DFT results

Within r²SCAN, Co5RuAl6 (space group Cmmm) is found to have a formation energy per atom of -0.59 eV atom⁻¹. Within GGA-PBEsol, Sr2RuCoO6 (space group C2/m) is found to have a refractive index n (λ = 589 nm) of 1.564, a refractive index n (λ = 193 nm) of 1.471 and a k (193 nm) of 0.628. Within r2SCAN+SOC, Ca2MgAu4Ga3 (space group P-4m2) is found to have a theoretical energy gap of 0.00 eV. As measured, InP (P63mc) has a band gap of 1.42 eV (nanostructure, 300 K, photoluminescence). Within GGA-PBEsol, WZ indium monophosphide (-0.8% isotropic strain within the (10-10) plane) is found to have a theoretical energy gap of 0.65 eV. Within r²SCAN, Mg2ZnAl (space group Pm) is found to have an average DOS within approximately ±0.4 eV of the Fermi level of 0.320 states/eV per atom. VCr7 (space group P4/mmm) was studied in GGA-PBEsol, where its second-order elastic constant C33 equals 518.6 GPa, its second-order elastic constant C44 equals 99.19 GPa, its ν (Hill average) equals 0.298, its v_L (polycrystal) equals 7.627 km s⁻¹, its polycrystalline shear wave velocity equals 4.093 km s⁻¹ and its θ_D from elastic constants equals 606.0 K. Within MACE-MPA-0 (machine-learned potential), LaCu7O12 (space group Im-3) is found to have a v_L (polycrystal) of 6.228 km s⁻¹, a polycrystalline shear wave velocity of 3.066 km s⁻¹ and a θ_D from elastic constants of 473.6 K. Within r²SCAN, GePb6C6Sn (space group R3m) is found to have a mean atomic volume of 20.2 Å^3/atom. Within r²SCAN, Sr2FeZnO6 (space group Fm-3m) (at 9 GPa) is found to have a reflectivity at 589 nm of 41.45 %, a refractive index n (λ = 589 nm) of 3.648, a k (589 nm) of 1.822, a refractive index n (λ = 193 nm) of 1.259 and a k (193 nm) of 0.374. Within GGA-PBEsol, FeSb2O6 (space group P312) is found to have an average DOS within approximately ±0.4 eV of the Fermi level of 0.317 states/eV per atom, a spin polarisation near the Fermi level of -74.08 %, a maximum atom-resolved spin moment of 3.677 Bohr magnetons and an E_rel (reference: P-31m ordering, 67% unlike pairs) of -20.36 meV atom⁻¹. Within rVV10, Ge2H7N3O2 (space group P-1) is found to have a CBM effective mass of 1.35 mₑ. Within SCAN+rVV10, MgZrPt4Ga2 (space group Amm2) (+3% (001) biaxial strain, out-of-plane dimension fixed) is found to have an average DOS within approximately ±0.2 eV of the Fermi level of 0.343 states/eV per atom. Within revPBE0, La6IrO12 (space group R-3) (+3% isotropic strain within the (0001) plane) is found to have a theoretical energy gap of 2.97 eV. B2 PdAl (space group Pm-3m) (+1% uniaxial strain along [111], other dimensions held) was studied in HSE06, where its average DOS within approximately ±0.2 eV of the Fermi level equals 0.260 states/eV per atom, its average band velocity magnitude at E_F equals 12.71 10⁵ m/s, its E_strain equals 1.202 meV atom⁻¹ and its σ (uniaxial, tension positive) equals 2.462 GPa. Within r²SCAN, Mg4CuGa (space group I422) (under 8 GPa pressure) is found to have a cell length a of 6.339 Å, a unit-cell parameter c of 5.022 Å, a ρ of 3.793 g/cm^3, an average distance from each atom to its closest neighbor of 2.630 Å, a shortest bond length from Ga to its first coordination sphere of 2.511 Å and a maximum distance from Ga to its first-shell neighbors of 2.689 Å. Cu2CrGeSe4 (space group Pmn21) was studied in r²SCAN, where its theoretical energy gap equals 0.00 eV. Within r²SCAN, Nb4W2Mo3 (space group P-3m1) (+0.5% biaxial strain in the (0001) plane) (remark: doubtful) is found to have an average DOS within approximately ±0.2 eV of the Fermi level of 0.555 states/eV per atom. BaCuSbTe3 (space group P21/m) was studied in MACE-MPA-0 (machine-learned potential), where its lowest zone-center optical phonon frequency (negative if imaginary) equals 28.98 cm^-1. Within HSE06, Sr4AuZn3 (space group Pmm2) (-3% (001) biaxial strain, out-of-plane dimension fixed) is found to have an average DOS within approximately ±0.2 eV of the Fermi level of 0.668 states/eV per atom and a mean in-plane stress σ_∥ (positive = tensile) of -2.157 GPa. Within HSE06, InBiS2 (space group C2/m) is found to have an average DOS within approximately ±0.2 eV of the Fermi level of 0.119 states/eV per atom. Within MACE-MPA-0+D3(BJ) (machine-learned potential), InGa3Al4Sb8 (space group R3m) is found to have a Voigt–Reuss–Hill shear modulus of 23.99 GPa, an isotropic Young's modulus in the Voigt–Reuss–Hill (VRH) scheme of 62.93 GPa, a second-order elastic constant C11 of 94.27 GPa, a second-order elastic constant C12 of 39.12 GPa, a second-order elastic constant C13 of 32.86 GPa and a second-order elastic constant C33 of 102.9 GPa. HfZrWSe6 (space group P312) was studied in optB88-vdW, where its average DOS within approximately ±0.2 eV of the Fermi level equals 0.637 states/eV per atom. Within r2SCAN+D3(BJ), WTa2S4Se2 (space group P-6m2) (-1.5% isotropic strain within the (0001) plane) is found to have a cell length a of 3.265 Å, a unit-cell parameter c of 19.29 Å, a ρ of 7.760 g/cm^3, an average distance from each atom to its closest neighbor of 2.476 Å, a shortest bond length from Ta to its first coordination sphere of 2.451 Å and a maximum distance from Ta to its first-shell neighbors of 2.455 Å. Within GGA-PBEsol, Zr3Ni3Ge2Si (space group P-62m) is found to have a formation energy per atom of -0.85 eV atom⁻¹. Sn2GeTeSe3 (space group P1) (P1 site ordering, fraction of unlike pairs = 42%) was studied in BEEF-vdW (remark: doubtful: it includes the strain energy of another functional's geometry), where its formation energy per atom equals -0.23 eV atom⁻¹. Within r²SCAN, MgPb4SSe4 (space group I4/m) is found to have a formation energy per atom of -0.81 eV atom⁻¹. Within r²SCAN, Ba2ScFeO6 (space group P4/mmm) (P4/mmm site ordering, fraction of unlike pairs = 67%) is found to have a maximum atom-resolved spin moment of 2.794 Bohr magnetons and a relative energy E_rel (reference: Fm-3m ordering) of 20.87 meV atom⁻¹. Rb2NaCoH6 (space group P-3m1) was studied in HSE06, where its theoretical energy gap equals 4.18 eV. BeSn2HgSe4 (space group P2/m) was studied in GGA-PBEsol, where its mean atomic volume equals 22.4 Å^3/atom. Within PET-OMAD-S+D3(BJ) (machine-learned potential), W2S3Se (space group R3m) (R3m site ordering, fraction of unlike pairs = 15%) is found to have a formation energy per atom of -0.91 eV atom⁻¹. Hf2Ta3N4 (space group P-3m1) was studied in r²SCAN, where its average DOS within approximately ±0.2 eV of the Fermi level equals 0.292 states/eV per atom. Within GGA-PBEsol, Cd4MgSTe4 (space group Cm) is found to have a hole eff. mass (directional harmonic avg.) of 0.200 mₑ.